Simulation summary

Experiment gives Ca3GeO (Imma) a band gap of 0.8 eV (powder, diffuse reflectance). Ca3GeO (Imma) was studied in mBJ, where its calculated energy band gap equals 0.5 eV.